DFT results

trigonal In2SSe2 [No. 164], +1% equibiaxial strain in (0001)
functional: PBE+D3(BJ)
remark: doubtful: the gap is so narrow that the bands may be crossed or inverted
calculated VBM–CBM gap: 0.02 eV

trigonal Al2PAs [No. 156]
functional: PBE0@PBE
calculated VBM–CBM gap: 3.05 eV

orthorhombic Ba3Ti2SnO9 [No. 65], under 2.5 GPa
functional: DFT (r2SCAN)
calculated VBM–CBM gap: 2.74 eV

AlB3N4 [Imm2]
functional: PBE0
calculated VBM–CBM gap: 4.65 eV

tetragonal ScPbSe2I [No. 119]
functional: HSEsol
calculated VBM–CBM gap: 1.49 eV

Sc2O2Se [I4/mmm]
functional: DFT (PBEsol)
calculated VBM–CBM gap: 1.14 eV

tetragonal GaCo6InN2 [No. 123]
functional: DFT (PBEsol)
calculated VBM–CBM gap: 0.00 eV

In2AlP2As [P3m1]
functional: DFT (PBE)
calculated VBM–CBM gap: 0.70 eV

rhombohedral KCu3O2 [No. 166]
functional: hybrid DFT (HSE06)
calculated VBM–CBM gap: 3.04 eV

rock salt rubidium chloride [No. 225]
functional: GW (G₀W₀@PBE)
calculated VBM–CBM gap: 7.83 eV
measured: band gap 8.5 eV

pyrochlore Lu2Zr2O7 [Fd-3m]
functional: DFT-LDA
calculated VBM–CBM gap: 2.16 eV

orthorhombic MnNi [No. 38], uniaxial [010] strain of +3%, laterally clamped
functional: DFT (PBEsol)
calculated VBM–CBM gap: 0.00 eV
measured: unstrained MnNi (L1_0, P4/mmm): band gap 0 eV (a metal, no gap)

rhombohedral Y6TeO12 [No. 148]
functional: HSE06@PBE
calculated VBM–CBM gap: 4.27 eV

trigonal Ag2GaAlO4 [No. 164]
functional: GW (G₀W₀@PBE)
calculated VBM–CBM gap: 2.08 eV

trigonal magnesium germanium nitride [No. 156], -1.5% equibiaxial strain in (0001)
functional: DFT (PBEsol)
calculated VBM–CBM gap: 0.28 eV
measured: MgGeN2 (Pna21): band gap 4.28 eV (film, optical transmittance)

Na2PdC2 [P-3m1], -1.2% biaxial strain in the (0001) plane
functional: WC
calculated VBM–CBM gap: 0.80 eV
measured: unstrained Na2PdC2 (P-3m1): smallest direct gap 2.09 eV (powder, diffuse reflectance)

monoclinic In3Cu5O4 [No. 5]
functional: LAK
calculated VBM–CBM gap: 0.00 eV

wurtzite magnesia [No. 186], -0.8% [1-100] uniaxial strain
functional: PBE0@PBE
calculated VBM–CBM gap: 5.83 eV
measured: unstrained MgO (Fm-3m): band gap 7.8 eV (direct)

rhombohedral Ga5P4As [No. 160]
functional: B3LYP
calculated VBM–CBM gap: 2.21 eV
measured: Ga5P4As (alloy, F-43m): band gap 2.2 eV (300 K)

Sr2PdO3 [Immm], -1% uniaxial strain along [001]
functional: WC
calculated VBM–CBM gap: 0.17 eV

orthorhombic Cr3SiO8 [No. 47], +2.4% [001] uniaxial strain
functional: DFT (PBE)
calculated VBM–CBM gap: 0.00 eV

Li2TaNbO6 [R-3], +3% biaxial strain in the (0001) plane, other dimensions held
functional: DFT (PBEsol)
calculated VBM–CBM gap: 2.55 eV

germanium monoselenide, ultrathin sheet, uniaxial strain ε_xx = +1.5%, x ∥ shortest lattice vector
functional: HSE06@PBE
calculated VBM–CBM gap: 1.25 eV

Mg2CdSnO4 [Pm]
functional: HSE06@PBE
calculated VBM–CBM gap: 1.27 eV

rhombohedral OsAgS3 [No. 161], +2% equibiaxial strain in (0001)
functional: LDA (VWN)
calculated VBM–CBM gap: 0.00 eV

rhombohedral Cr2CO [No. 166], in the V2CO lattice
functional: DFT-LDA
calculated VBM–CBM gap: 0.00 eV

monoclinic FeAs4 [No. 15], +3% equibiaxial strain in (100)
functional: PBE0
remark: doubtful: the step to a band edge, which was taken from another method's bands, may not hold here
calculated VBM–CBM gap: 2.23 eV

orthorhombic InSbO2Te2 [No. 65]
functional: DFT (PBE)
calculated VBM–CBM gap: 0.00 eV

hexagonal boron nitride [No. 187], [1-100], [0001] shear strain component = +0.75%
functional: rev-vdW-DF2
calculated VBM–CBM gap: 4.29 eV
measured: unstrained BN (P-6m2): optical gap 6.04 eV (deep-UV cryogenic micro-photoluminescence of the exciton)

germanium monosulfide, ultrathin sheet, uniaxial ΔL/L_0 = +1.2% along the in-plane direction orthogonal to a shortest lattice vector
functional: HSEsol
calculated VBM–CBM gap: 1.80 eV

MoTaSi2 [Pmm2], at 2.5 GPa
functional: optB88-vdW
calculated VBM–CBM gap: 0.00 eV

rhombohedral PbZnS2 [No. 166], under 4 GPa
functional: PW91
remark: doubtful: the gap is so narrow that the bands may be crossed or inverted
calculated VBM–CBM gap: 0.02 eV